Computed values

crystal & symmetry & theory & remark & result & experiment \\
\hline
Tb (terbium) & #166 & DFT (r2SCAN) & - & volume 32.5 Å³/atom & Tb (P63/mmc): volume 32.13 Å³/atom (diffraction) \\
L21 Ir2MnGa & - & DFT (r2SCAN) & - & shear modulus 92.9 GPa; Young's modulus 247 GPa; Poisson ratio 0.33; density 15.2 g/cm³; hydrostatic bulk modulus 238 GPa; universal anisotropy index 1.2 & - \\
Ti4Co2Al5 & #10 & DFT (r2SCAN) & metallic, and in good metals electrons carry most of the heat & bulk over shear modulus 1.49; longitudinal sound speed 7.34 km/s; transverse sound speed 4.37 km/s; mean sound speed 4.84 km/s; Debye temperature 580 K; minimum lattice thermal conductivity 1.5 W/(m K) & - \\
Na2Mg(PO4)F & #60 & DFT (r2SCAN) & - & energy above hull 0.0 meV/atom; cohesive energy 4.96 eV/atom; density 2.96 g/cm³ & - \\
V6FeSi & #200 & DFT (r2SCAN) & - & bulk modulus 192 GPa & - \\
RuIr6Cu & #123 & DFT (r2SCAN) & - & interband ε2 (3 eV) 17; interband ε2 (5 eV) 6.8 & - \\
ZrSnSe4 & Imm2 & r2SCAN+rVV10 & - & shear modulus 14.8 GPa; Young's modulus 38.1 GPa; Poisson ratio 0.28; density 5.49 g/cm³; hydrostatic bulk modulus 25.3 GPa; universal anisotropy index 6.3 & - \\
Y2SiI2 & P-3m1 & r2SCAN+rVV10 & - & mean electron mass 0.32 m_e & - \\
YFeNiSi2 & #119 & DFT (r2SCAN) & - & mean Bader basin volume (Y) 14.5 Å³; mean Bader basin volume (Fe) 13.7 Å³; mean Bader basin volume (Ni) 14.2 Å³; mean Bader basin volume (Si) 16.5 Å³ & - \\
Bi4ZnO9 & #13 & DFT (r2SCAN) & - & bulk modulus 87 GPa & - \\
Y3Au2Zn4 & #12 & DFT (r2SCAN) & - & wavelength (dip in reflectance) 410 nm; reflectance (dip in reflectance) 31 % & - \\
C11H14O4 & #4 & r2SCAN+rVV10 & - & mean Bader basin volume (C) 9.0 Å³; mean Bader basin volume (H) 5.3 Å³; mean Bader basin volume (O) 15.0 Å³ & - \\
Cs3Mn2O4 & #14 & r2SCAN+U & - & distance to the next valence band of its spin 0.00 eV & - \\
Sc2FeSnSi & #12 & DFT (r2SCAN) & metallic, and in good metals electrons carry most of the heat & bulk over shear modulus 1.64; longitudinal sound speed 5.68 km/s; transverse sound speed 3.29 km/s; mean sound speed 3.65 km/s; Debye temperature 410 K; minimum lattice thermal conductivity 0.97 W/(m K) & - \\
BaAu4In6 & #187 & DFT (r2SCAN) & - & field gradient Vzz (Ba) -4.43 ×10²¹ V/m²; field gradient's asymmetry (Ba) 0.00; quadrupole coupling size (Ba) 25.3 MHz; highest NQR line (Ba) 12.6 MHz & - \\
Ba4Cd3Tl & I4/mmm & DFT (r2SCAN) & - & reflectance (450 nm) 63 %; reflectance (550 nm) 62 %; reflectance (633 nm) 60 %; reflectance (650 nm) 59 % & - \\
UNb2O7 & #63 & r2SCAN+U & - & mean Bader basin volume (U) 16.5 Å³; mean Bader basin volume (Nb) 9.3 Å³; mean Bader basin volume (O) 13.6 Å³ & - \\
Pd20Sb7 & #148 & DFT (r2SCAN) & - & states at the Fermi level per eV per atom of its element (Pd 4d) 0.25; states at the Fermi level per eV per atom of its element (Sb 5s) 0.071; states at the Fermi level per eV per atom of its element (Sb 5p) 0.37 & - \\
LiLa2Ge4Si2 & #65 & DFT (r2SCAN) & - & wavelength (dip in reflectance) 410 nm; reflectance (dip in reflectance) 48 % & - \\
Sc3Au4Ga4 & Immm & DFT (r2SCAN) & - & unscreened plasma energy of free electrons 4.14 eV; least unscreened plasma energy over polarisations 2.40 eV; lowest plasmon 12.49 eV; sunlight absorbed by an opaque piece 43 %; daylight through a 10 nm film 28 %; width of hyperbolic range 0.00 eV & - \\
C5H10Ag2N4S2 & #13 & DFT (r2SCAN) & - & r2SCAN gap without the coupling 3.55 eV & - \\
Ag3Au4Sn & #139 & DFT (r2SCAN) & - & states at Fermi level with spin-orbit coupling 0.26 per eV per atom & - \\
BaAg2Ga2 & #139 & DFT (r2SCAN) & - & electrons per atom (filled shells, Ba 5p) 6.0; band centre from the Fermi level (filled shells, Ba 5p) -13.59 eV; electrons per atom (filled shells, Ag 4d) 9.8; band centre from the Fermi level (filled shells, Ag 4d) -4.98 eV; electrons per atom (filled shells, Ga 4s) 1.4; band centre from the Fermi level (filled shells, Ga 4s) -6.22 eV & - \\
Ca2IrSi & Amm2 & DFT (r2SCAN) & - & volume 24.1 Å³/atom & - \\